Ta$_{2}$MnPd$_{9}$ (space group I4/mmm), +2.4% [100] uniaxial strain by HSE06 (remark: not the ground state) → volume 15.2 Å³/atom
In$_{3}$NAs$_{2}$ (space group P3m1), under 4 GPa by MACE-MPA-0 (machine-learned potential) → volume 23.3 Å³/atom
PtAg$_{3}$ (space group Pm$\bar{3}$m) by EAM (force field) → volume 15.9 Å³/atom
Ca$_{2}$HgO$_{3}$ (space group Immm) by BLYP → volume 15.0 Å³/atom
MnFe (space group Cmmm), +1.2% biaxial strain in the (010) plane by r²SCAN (remark: doubtful: it relaxed to a cell whose proportions differ from the given one's by over 8%) → volume 13.3 Å³/atom
W$_{3}$Ru$_{2}$ (space group R$\bar{3}$m) by r²SCAN → volume 15.2 Å³/atom
rhombohedral SnHgPb2Te4 (space group R3m) by r²SCAN (remark: doubtful: this method may have relaxed the cell to another structure than the given one) → volume 32.7 Å³/atom
GeH$_{3}$BCl$_{5}$NSi (space group P2$_{1}$/m) by r2SCAN+D3(BJ) → volume 19.8 Å³/atom
PdCoNiAuIn$_{6}$ (space group Pm), +3% (001) biaxial strain by PET-OMat-S (machine-learned potential) → volume 20.6 Å³/atom
Co$_{3}$NiAl$_{2}$ (space group Cm), +1.6% (100) biaxial strain by GGA-PBEsol → volume 11.3 Å³/atom
Pb4Sn3S6Se (space group Cm), +1% uniaxial strain along [010] by SG4 → volume 25.0 Å³/atom
Ti$_{2}$Co$_{3}$Al (space group P4/mmm), -1.5% (001) biaxial strain by MACE-MPA-0 (machine-learned potential) → volume 12.6 Å³/atom
RhPd2Pt2 (space group C2/m) by MACE-MPA-0 (machine-learned potential) → volume 15.2 Å³/atom
SiGe$_{8}$C (space group R3m) by r²SCAN → volume 20.4 Å³/atom
Rh3PtCu3 (space group R3m) by SevenNet-l3i5 (machine-learned potential) → volume 13.7 Å³/atom
Ni4In3Sn2Sb (space group P3m1), -3.6% biaxial strain in the (0001) plane by r²SCAN → volume 18.1 Å³/atom
rhombohedral As, +4.5% [11$\bar{2}$0] uniaxial strain by r2SCAN+D3(BJ) → volume 21.8 Å³/atom; vs observed: unstrained As (R-3m): volume 21.52 Å³/atom (299 K, diffraction)
anti-rutile Ti$_{2}$N, -1.5% [001] uniaxial strain by PET-OMat-S (machine-learned potential) → volume 12.4 Å³/atom; vs observed: unstrained Ti2N (P42/mnm): volume 12.37 Å³/atom (diffraction)
MgPbSn2Te4 (space group Imma), Imma order with 46% unlike pairs by GAM → volume 34.9 Å³/atom
Hg$_{5}$MgS$_{3}$Se$_{3}$ (space group P3m1) by r²SCAN → volume 27.3 Å³/atom
Co4NiAg3 (space group R-3m) by GGA-PBEsol → volume 12.9 Å³/atom
Rb$_{2}$ZnGeSe$_{4}$ (space group I$\bar{4}$2m) by GGA-PBEsol → volume 27.3 Å³/atom
TcF$_{6}$ (space group R$\bar{3}$) by r2SCAN+D3(BJ) → volume 13.4 Å³/atom
MgCePt$_{2}$P$_{2}$ (space group P$\bar{3}$m1) by LDA → volume 17.2 Å³/atom